Simulation summary

- Sc3Ti2TaN6 (C2/m), neutral Sc vacancy (site 2 of 2), 36-atom cell: HSEsol density of states within about 0.4 eV of the Fermi level 0.223 states/eV per atom
- TiNiAl6 (C2/m): PET-OMat-S (machine-learned potential) shear modulus (Hill average) 49.30 GPa, Young's modulus (Hill average) 127.8 GPa, Poisson's ratio (Hill average) 0.296, longitudinal speed of sound in a polycrystal 6.777 km/s, transverse speed of sound in a polycrystal 3.648 km/s, elastic Debye temperature 491.2 K
- Ni5Cu7 intermetallic (Pmm2), neutral vacant Ni site (site 4 of 5), 48-atom cell, Ni-rich: r2SCAN meta-GGA formation energy 1.5 eV
- ordered Sn0.25Si0.75 (P3m1), neutral vacant Si site (site 5 of 9), 48-atom cell, Si-rich: r2SCAN meta-GGA formation energy 1.5 eV
- calcium titanium oxide CaTi2O4 (Cmcm), Ca-site Pt, 1 in 6: HSE06 hybrid DFT density of states within about 0.4 eV of the Fermi level 0.174 states/eV per atom
- Ba2CdReO6 (Fm-3m), Lu substituting for Ba, 1 in 8: r2SCAN meta-GGA lattice constant a 8.291 Å, mean distance from the doped site to its 12 nearest neighbours 2.765 Å, change in volume per atom -1.698 %
- ScPd2AgGa2 intermetallic (P-3m1), (10-10) face, 7.6 Å film: DFT (PBEsol) surface energy 1.5 J/m²
- Ti2SiMoC4 (P3m1): vdW-DF2 density of states within about 0.4 eV of the Fermi level 0.409 states/eV per atom
- Ni3Pd3GeSi2 (P-62m): OFR2 volume 13 Å³ per atom
- titanium zinc telluride Ti6ZnTe2 (P-62m), neutral Zn antisite on the Ti site (11-fold site), 27-atom cell: r2SCAN meta-GGA density of states within about 0.4 eV of the Fermi level 0.735 states/eV per atom
- Cu2ZnSiS4 (copper zinc silicon sulfide) (Pmn21), Zn-site Pt, 1 in 4: r2SCAN meta-GGA substitution energy 2.6 eV
- NbMo4 intermetallic (I4/m), Nb-site Hf, 1 in 5: r2SCAN meta-GGA substitution energy 0.1 eV
- Ti3Pt2NiSi3 (P3m1), neutral Pt vacancy (site 2 of 2), 36-atom cell, from the pure elements: r²SCAN+rVV10 formation energy 3.3 eV
- lanthanum yttrium oxide LaYO4 (Cm), (010) face, 5.9 Å film: MACE-MPA-0 (machine-learned potential) surface energy 1.1 J/m²
- Zr2Ga intermetallic (P63/mmc): r²SCAN+rVV10 volume 20 Å³ per atom; vs lab value: Zr2Ga (I4/mcm): volume = 20.39 Å³/atom (diffraction)
- CoSn2 (cobalt distannide) (I4/mcm), Co-site As, 1 in 8: DFT-LDA density of states within about 0.4 eV of the Fermi level 0.594 states/eV per atom